## SnGeSiO6 in P312, neutral O interstitial, 27-atom cell
r2SCAN meta-GGA results
largest displacement of a host atom: 0.701 Å

## O$_6$PtSrTe in P312, #149, (11$\bar{2}$0) face, film 10.5 angstroms in thickness
HSE06 hybrid DFT results
conduction band minimum below the vacuum level: 4.58 eV

## ScCoBN in P4/nmm, neutral N vacancy, 32-atom cell, from the pure elements
r2SCAN meta-GGA results
remark: doubtful: it includes the strain energy of another functional's geometry
defect formation enthalpy ΔH$_f$: 3.41 eV

## SrGeN2 in P21/c
PET-MAD-S 1.6 (machine-learned potential) results
formation energy from the elements: -0.74 eV/atom

## BaZrF6 in Cmme, (110) surface, 9.5 Å film
DFT (PBEsol) results
conduction band minimum below the vacuum level: 2.06 eV

## Sr2ZrTaO6 in P-1
HSE06 hybrid DFT results
D(E) averaged from about 0.4 eV below to about 0.4 eV above E$_F$: 0.203 states/eV per atom

## Rb2Se5 in C2/m, (010) surface, 17.0 Å film
HSE06 hybrid DFT results
conduction band minimum below the vacuum level: 3.08 eV

## BaRh$_2$Sb in R$\bar{3}$m, #166, (10$\bar{1}$0) face, film 7.8 angstroms in thickness
r2SCAN+rVV10 results
calculated energy gap: 0.00 eV

## Li3SbNi2O6 in C2/m
r2SCAN+rVV10 results
V/N: 9.2 Å^3/atom
measured: volume 9.40 Å³/atom (298 K, diffraction)

## MgIrAgIn in F-43m, (110) surface, 6.8 Å film
DFT-LDA results
remark: doubtful: it includes the strain energy of another functional's geometry
surface energy per unit area: 1.28 J m-2

## MoPt$_5$ in P$\bar{6}$2m, #189, (10$\bar{1}$0) face, film 12.4 angstroms in thickness
r2SCAN meta-GGA results
D(E) averaged from about 0.2 eV below to about 0.2 eV above E$_F$: 1.050 states/eV per atom

## GeTe in P4/m, (100) surface, 11.1 Å film
DFT (PBEsol) results
conduction band minimum below the vacuum level: 4.20 eV
measured: GeTe (R3m): electron affinity 4.2 eV (2e+20 carriers per cm³, from Al-Al2O3-GeTe junction, tunnelling)

## Ag$_2$Cr$_2$MnS$_6$ in C2/m, #12, (010) face, film 5.1 angstroms in thickness
DFT (PBEsol) results
WF: 5.11 eV

## AlCaGa$_2$Mg, film with its surfaces parallel to the (100) planes, thickness of about 11 Å, with substitution of the outermost Al by Sn
HISS results
WF: 4.04 eV

## Au$_2$BaSn in R$\bar{3}$m, #166, substitutional Cd on the Au site, 1 of 16 replaced
MS-PBEl results
remark: doubtful: it includes the strain energy of another functional's geometry
energy of substitution: 0.49 eV

## LaPt in Fm-3m, (110) surface, 4.2 Å film
HSE06 hybrid DFT results
calculated energy gap: 0.00 eV
measured: bulk LaPt (Cmcm): band gap 0 eV (a metal, no gap)